Calculated properties

BLYP predicts that lithium thioindate (space group #166) has a computed smallest direct gap of 1.863 eV. Measurements on LiInS2 (orthorhombic wurtzite-type (beta-NaFeO2 type), Pna21) find a band gap of 3.72 eV (single crystal, 80 K, optical absorption edge). HSE06 hybrid DFT gives Ba2MgTe2Cl2 (space group #139) a computed smallest direct gap of 2.599 eV. r2SCAN meta-GGA gives ordered Ge0.875Si0.125 (space group #160) a computed smallest direct gap of 0.537 eV. GW (G₀W₀@PBEsol) gives ordered Rb2S0.5Se0.5 (space group #123) a computed smallest direct gap of 3.289 eV. MS1 gives HgZn4SSe4 (space group #119) a computed smallest direct gap of 0.967 eV. HSE12s predicts that Ca2PdO4 (space group #65) has a computed smallest direct gap of 3.564 eV. HSE06 hybrid DFT gives rubidium hydrosulfide (space group #11) (+0.75% equibiaxial strain in (010)) a computed smallest direct gap of 4.217 eV. PBE0-1/3 predicts that Ag2ZnPbS4 (space group I-4) has a computed smallest direct gap of 2.134 eV. r2SCAN+rVV10 predicts that ordered In0.5Al0.5Sb (space group #156) (-1.5% equibiaxial strain in (0001)) has a computed smallest direct gap of 0.894 eV. HSE06 hybrid DFT gives TlVBr6 (space group C2/m) (remark: doubtful: it relaxed to a cell whose proportions differ from the given one's by over 8%) a computed smallest direct gap of 1.136 eV. HSE06 hybrid DFT predicts that Al6PAs5 (space group #21) has a computed smallest direct gap of 2.122 eV. HSE06 hybrid DFT predicts that SrB2PtO6 (space group R-3) (+3% biaxial strain in the (11-20) plane) has a computed smallest direct gap of 4.036 eV.